First-principles data

* orthorhombic Ti2NbRu3 (space group Amm2, orthorhombic): PET-OMat-S (machine-learned potential) (remark: without LO-TO splitting) maximum zone-center phonon frequency (no LO-TO splitting) 331 cm^-1
* CaNbVO6 (space group Cm): r²SCAN (remark: doubtful) reciprocal of the direction-averaged inverse hole effective mass 4.094 m0
* triclinic C34H44 (space group P-1, triclinic), external pressure of 0.5 GPa: rVV10 (remark: doubtful: the cell isn't fully relaxed) cell volume per atom 7.9 Å³ per atom [experimental value: C34H44 (P-1) at ambient pressure: volume = 8.63 Å³/atom (223 K, diffraction)]
* tetragonal GeSi7 (space group I-42m, tetragonal): GGA-PBEsol (remark: without LO-TO splitting) maximum zone-center phonon frequency (no LO-TO splitting) 501 cm^-1
* monoclinic MgZnTe2O8 (space group P2, monoclinic), constrained to the MgZnW2O8 lattice: GGA-PBEsol frequency of the lowest Γ-point optical mode (negative values denote imaginary frequencies) 144.7 cm^-1, direction-averaged optical dielectric constant 4.587, mean long-wavelength refractive index 2.142
* monoclinic SnPt4S10 (space group C2/m, monoclinic): r2SCAN+D3(BJ) cell volume per atom 19.8 Å³ per atom
* B5P2AsSb2 (space group R3m): r²SCAN lattice parameter a 3.456 angstrom, unit-cell edge length c 42.44 angstrom, mass density 4.931 g/cm³, mean distance to the closest neighbouring atom 2.041 angstrom
* monoclinic SbAlCl6 (space group C2/m, monoclinic): HSE06+D3 minimum first-shell coordination distance d_min of Sb 2.317 angstrom, longest Sb bond length in the first coordination shell 2.317 angstrom
* triclinic C32H34N2O2Te2 (space group P-1, triclinic): rVV10 heat of formation -0.14 eV atom⁻¹
* wurtzite aluminum arsenide (space group P6_3mc, hexagonal), -1% [0001] uniaxial strain: PBEsol+D3 reciprocal of the direction-averaged inverse hole effective mass 0.268 m0, energy difference ΔE with respect to the unstrained lattice 0.939 meV per atom, uniaxial tensile stress (negative in compression) -1.429 GPa
* monoclinic C6H6BrN (space group P2_1/m, monoclinic), external pressure of 1.5 GPa: MS1 computed band-gap energy 3.98 eV
* orthorhombic Pt2GeSi (space group Pmma, orthorhombic): GGA-PBEsol cell volume per atom 15.0 Å³ per atom
* tetragonal Fe5CoPd2Ni2 (space group P4/mmm, tetragonal), under biaxial strain of -2% in the (001) plane: r²SCAN computed band-gap energy 0.00 eV
* Ca2Rh3Pt (space group R-3m), at 7.5 GPa: r2SCAN-L cell volume per atom 17.3 Å³ per atom
* rhombohedral EuCu2Al (space group R-3m, rhombohedral): WC net spin moment 1.76 Bohr magnetons per atom
* trigonal CdPb3Zn4Se8 (space group P3m1, trigonal): PET-OMAD-S (machine-learned potential) cell volume per atom 27.9 Å³ per atom